Within GGA-PBE, fluorite CdF₂ (space group Fm3̄m) is found to have a computed maximum bandgap in the neighbourhood of the Fermi energy of 2.863 eV and a computed E_gap (HOMO-LUMO) of 2.863 eV. Measurements on it find a band gap of 7.8 eV (an indirect gap, at an unstated temperature).

Within optB88-vdW, Cl(S) (site 2 of 2) in 4H-SnS₂ (1 out of 16) is found to have a computed maximum bandgap in the neighbourhood of the Fermi energy of 0.886 eV and a computed E_gap (HOMO-LUMO) of 0.000 eV. In the lab, undoped SnS2 (4-layer polytype, P63mc) shows a band gap of 2.22 eV (optical absorption).

Within PBE+D3(BJ), Cl(Se) in Hf₂ZrS₅Se (space group P3m1) (1 out of 4) is found to have a computed maximum bandgap in the neighbourhood of the Fermi energy of 0.640 eV and a computed E_gap (HOMO-LUMO) of 0.000 eV.

Ga substituting for Si in zinc-blende SiGe (space group F-43m) (1 in 16) was studied in PBE+SOC (remark: doubtful: the k-points may have missed a band edge, or a crossing of bands), where its computed maximum bandgap in the neighbourhood of the Fermi energy equals 0.472 eV and its computed E_gap (HOMO-LUMO) equals 0.000 eV. Experimentally, Si0.5Ge0.5 (alloy, amorphous) has an optical gap of 1.43 eV (film, hydrogenated a-Si,Ge:H, about 50 at.% Ge, magnetron sputtered, Tauc plot).

MgZnSe2 (space group R3m) was studied in GGA-PBE, where its computed maximum bandgap in the neighbourhood of the Fermi energy equals 1.786 eV and its computed E_gap (HOMO-LUMO) equals 1.786 eV.

Within HSE06@PBE, Zn substituting for Cd (site 4 of 5) in MgCd5Te6 (space group P3m1) (1 in 15) is found to have a computed maximum bandgap in the neighbourhood of the Fermi energy of 1.591 eV and a computed E_gap (HOMO-LUMO) of 1.591 eV.

Within GGA-PBEsol, Te(S) (site 1 of 4) in KCrAs₂S₇ (space group C2) (1 out of 21) is found to have a computed maximum bandgap in the neighbourhood of the Fermi energy of 0.380 eV and a computed E_gap (HOMO-LUMO) of 0.380 eV.

Pb₂WMoO₈ (space group C2) was studied in r²SCAN, where its computed maximum bandgap in the neighbourhood of the Fermi energy equals 3.288 eV and its computed E_gap (HOMO-LUMO) equals 3.288 eV.

As(P) (next to 4 Ga) in In₂Ga₃P₅ (space group Cm) (1 out of 15) was studied in HSE06@PBE, where its computed maximum bandgap in the neighbourhood of the Fermi energy equals 1.597 eV and its computed E_gap (HOMO-LUMO) equals 1.597 eV. As measured, Ga0.6In0.4P (alloy, F-43m) has an optical gap of 1.85 eV (approximate, 3.5-4 nm film made by ion implantation on GaP(111), optical absorption).

Within r²SCAN, Al₃BN₄ (space group Cmc2₁) is found to have a computed maximum bandgap in the neighbourhood of the Fermi energy of 4.388 eV and a computed E_gap (HOMO-LUMO) of 4.388 eV.

Neutral V(O) (2-fold site) in monoclinic KO₃Cl (40-atom simulation cell) was studied in r²SCAN, where its computed maximum bandgap in the neighbourhood of the Fermi energy equals 3.968 eV and its computed E_gap (HOMO-LUMO) equals 3.968 eV. Measurements on undoped KO3Cl (P21/m) find a band gap of 8.0 eV (reflection and photoemission yield spectra).

Within HSE06@PBE, neutral Seᵢ in Mo₂S₃Se (space group Pmm2) (24-atom simulation cell) is found to have a computed maximum bandgap in the neighbourhood of the Fermi energy of 0.785 eV and a computed E_gap (HOMO-LUMO) of 0.785 eV. In the lab, Mo2S3Se (alloy, P63/mmc) shows an optical gap of 1.79 eV (1 layer, photoluminescence).

Within r2SCAN+D3(BJ), CdBiS₂Br (space group C2/m) is found to have a computed maximum bandgap in the neighbourhood of the Fermi energy of 2.133 eV and a computed E_gap (HOMO-LUMO) of 2.133 eV.

Within r²SCAN, Zn2SSe (space group R3m) is found to have a computed maximum bandgap in the neighbourhood of the Fermi energy of 2.036 eV and a computed E_gap (HOMO-LUMO) of 2.036 eV.

Within GGA-PBEsol, GaAl₄As₅ (space group Cm) is found to have a computed maximum bandgap in the neighbourhood of the Fermi energy of 1.339 eV and a computed E_gap (HOMO-LUMO) of 1.339 eV.

Within r²SCAN, SnGeSiN₄ (space group Pm) is found to have a computed maximum bandgap in the neighbourhood of the Fermi energy of 1.947 eV and a computed E_gap (HOMO-LUMO) of 1.947 eV.

AlN (space group R3m) (ε_biaxial = +2.25%, strain plane (111)) was studied in HSE06, where its computed maximum bandgap in the neighbourhood of the Fermi energy equals 4.364 eV and its computed E_gap (HOMO-LUMO) equals 4.364 eV. When unstrained AlN (wurtzite, P63mc) is measured, the band gap is 6.28 eV (300 K).

A neutral O vacancy (next to 5 Mg and 1 Zn) in Mg2ZnO3 (space group P21/m) (24-atom cell) was studied in HSE03, where its computed maximum bandgap in the neighbourhood of the Fermi energy equals 2.917 eV and its computed E_gap (HOMO-LUMO) equals 2.917 eV.

Sb(P) in Na₃PSe₄ (space group P4̄2₁c) (1 out of 4) was studied in GGA-PBE, where its computed maximum bandgap in the neighbourhood of the Fermi energy equals 0.977 eV and its computed E_gap (HOMO-LUMO) equals 0.977 eV.

Ag(Pb) in PbZnS₂ (space group P6₃mc) (1 out of 8) was studied in LDA, where its computed maximum bandgap in the neighbourhood of the Fermi energy equals 0.882 eV and its computed E_gap (HOMO-LUMO) equals 0.000 eV.

Within HSE06, YInScAlO₆ (space group R3) is found to have a computed maximum bandgap in the neighbourhood of the Fermi energy of 5.112 eV and a computed E_gap (HOMO-LUMO) of 5.112 eV.

Within HSE06, a neutral O vacancy (next to 1 Ge) in Ba2ZnGe2O7 (space group P-421m) (24-atom cell) is found to have a computed maximum bandgap in the neighbourhood of the Fermi energy of 4.047 eV and a computed E_gap (HOMO-LUMO) of 4.047 eV.

Within GGA-PBE, O(N) (site 5 of 5) in ScIn₃AlN₅ (space group R3m) (1 out of 15) is found to have a computed maximum bandgap in the neighbourhood of the Fermi energy of 0.349 eV and a computed E_gap (HOMO-LUMO) of 0.000 eV.

Cl(S) in molybdenite (MoS₂) (space group P6₃/mmc) (biaxial ε_∥ = +3.6% on (0001), doping level 1/16) was studied in PBE+D3(BJ), where its computed maximum bandgap in the neighbourhood of the Fermi energy equals 0.270 eV and its computed E_gap (HOMO-LUMO) equals 0.000 eV.